Task: estimate the rev-vdW-DF2 result for the potassium lithium telluride KLiTe (space group P4/nmm, #129) (remark: doubtful).
Answer: directional harmonic mean hole mass ⟨1/m_h*⟩⁻¹ 0.620 mₑ

Q: What does PET-OMat-S (machine-learned potential) give for Ga2AlP2N (space group I-4m2)?
A: The V/N is 17.5 Å^3/atom.

Task: estimate the HSE06 result for antifluorite lithia.
Answer: calculated energy band gap 6.65 eV
When it is measured, the optical gap is 6.6 eV (optical absorption).

Q: What does PBEsol give for InBSbP (space group P3m1, #156)?
A: The V/N is 19.5 Å^3/atom.